| Formula | Space group | Case | Functional | Remark | Result | experiment |
|---|---|---|---|---|---|---|
| orthorhombic Ag2GeHgSe4 | #31 | - | HSE06 hybrid DFT | - | computed lowest direct bandgap 0.58 eV | - |
| Li2PtBi | F-43m | - | r2SCAN+rVV10 | - | photon-energy span of the hyperbolic band 0.00 eV; C* value in CIELAB colour space 14; CIE L* 59; CIELAB red–green component 11; CIE 1976 colour parameter b* -9; minimum plasma energy over polarizations 5.91 eV | - |
| tetragonal AsIrK | #129 | - | r2SCAN meta-GGA | - | V/N 28.7 A^3/atom | - |
| Hg2SnCl6 | C2/m | - | r2SCAN meta-GGA | - | V/N 30.5 A^3/atom | - |
| PtAlO2 | P63/mmc | - | r2SCAN meta-GGA | - | photon-energy span of the hyperbolic band 1.48 eV; C* value in CIELAB colour space 8; CIE L* 62; CIELAB red–green component 8; CIE 1976 colour parameter b* -1; minimum plasma energy over polarizations 0.49 eV | - |
| trigonal K2Li5Sb2 | #164 | - | GGA-PBEsol | - | magnetic moment 0.00 μ_B/atom | - |
| tetragonal BeF4Pb | #88 | temperature: 300 | Boltzmann equation in PET-MAD, on a structure that the potential relaxed and DFT didn't | - | relative coherence contribution to the lattice thermal conductivity at 300 K (BTE, machine-learned potential) 32 %; four-phonon scattering fraction for heat-carrying phonons at 300 K (BTE, MLIP) 15 %; thermal-conductivity-weighted median phonon mean free path at 300 K from the BTE with a machine-learning interatomic potential 2.6 nm | - |
| tetragonal BaCuS4 | #83 | - | GGA-PBEsol | - | Allen–Dynes logarithmic average frequency 17.0 meV; λ⟨ω²⟩ 167 meV² | - |
| tetragonal HHf | #129 | - | r2SCAN meta-GGA | - | V/N 12.5 A^3/atom | - |
| tetragonal Al2MgS4 | #82 | - | HSE06 hybrid DFT | - | computed band gap 4.41 eV | Al2MgS4 (Pnma): band gap = 4.14 eV (single crystal, 300 K, optical energy gap) |
| orthorhombic Cl2HfO5 | #21 | - | r2SCAN meta-GGA | - | V/N 17.6 A^3/atom | - |
| elpasolite Rb2KGaF6 | Fm-3m | - | r2SCAN+rVV10 | - | computed band gap 7.15 eV | - |
| anatase-type SnO2 | I41/amd | - | HSE06 hybrid DFT | - | computed lowest direct bandgap 3.86 eV | SnO2 (P42/mnm): band gap = 3.6 eV (bulk) |
| tetragonal Ag2FeGaS4 | #82 | - | r2SCAN+rVV10 | - | enthalpy of formation -0.49 eV/atom | - |
| rhombohedral AgF6NO | #146 | - | r2SCAN+D4 | - | magnetic moment 0.00 μ_B/atom | - |
| orthorhombic AlCl4Ga | #52 | - | HSE06 hybrid DFT | - | computed band gap 5.25 eV | - |
| trigonal Ga2NbTi3 | #164 | - | r2SCAN meta-GGA | - | enthalpy of formation -0.47 eV/atom | - |
| monoclinic F6GaNa3 | #12 | - | r2SCAN+U | - | mass density 3.40 g/cm3 | - |
| orthorhombic In2P4Sr3 | #58 | - | r2SCAN meta-GGA | - | computed band gap 0.99 eV | - |
| rhombohedral BaSe2Y3Zn4 | #166 | - | r2SCAN meta-GGA | - | magnetic moment 0.00 μ_B/atom | - |
| tetragonal K2Nb2O5 | #123 | - | r2SCAN meta-GGA | - | Ep,mid/Ep,max of the three principal plasma energies 0.57; ⟨ε2^inter⟩ (λ = 800–2500 nm) 0.4; mean absorption cross section per unit volume of a small sphere in water at wavelengths from 700 to 1350 nm 17.6 μm² per μm³; mean absorption cross section per unit volume of a small sphere in water at wavelengths from 400 to 700 nm 19.2 μm² per μm³ | - |
| HfRe2 | Fd-3m | - | r2SCAN meta-GGA | - | mass density 17.83 g/cm3; energy above the lowest-energy combination of other phases 48 meV per atom; E_coh 7.54 eV/atom; N(EF) 0.95 per eV per atom | - |
| orthorhombic Ca3Ga2Zn2 | #71 | - | r2SCAN+rVV10 | - | mass density 3.95 g/cm3; energy above the lowest-energy combination of other phases 18 meV per atom; E_coh 2.72 eV/atom; N(EF) 0.49 per eV per atom | - |
| tetragonal B2Fe2Tb | #139 | no spin | r2SCAN meta-GGA | - | enthalpy of formation -0.28 eV/atom | - |
| orthorhombic F5OTc | #33 | - | r2SCAN+rVV10 | - | magnetic moment 0.00 μ_B/atom | - |
| hexagonal GaNiZr | #189 | - | r2SCAN+rVV10 | - | magnetic moment 0.00 μ_B/atom | - |
| monoclinic Br5ClCs2 | #11 | - | r2SCAN+rVV10 with independent particles and HSE06's gap, where absorption reaches 1 per μm | by direct transitions alone, 0.08 eV above the indirect gap | threshold energy hν for an absorption coefficient of 1 per micron 3.45 eV | - |
| Mo5Ge3 | I4/mcm | - | GGA-PBE | - | enthalpy of formation -0.11 eV/atom | - |
| orthorhombic AuGaS3 | #51 | - | HSE06+D3 | - | V/N 21.0 A^3/atom | - |
| cubic Hf3Pt4Sb4 | #215 | - | r2SCAN meta-GGA | - | mass density 11.84 g/cm3; energy above the lowest-energy combination of other phases 35 meV per atom; E_coh 5.65 eV/atom | - |
| tetragonal B2RaRu2 | #139 | - | phonons alone in PBEsol, at 300 K | - | electron λ_mfp(300 K) 3.2 nm | - |
| cubic Ca3Cl6P2Sr3 | #199 | gap: G0W0 | the Bethe-Salpeter equation (on r2SCAN's bands, from G0W0's gap) | - | computed E_opt (lowest bright exciton, QP gap from G0W0) 3.34 eV | - |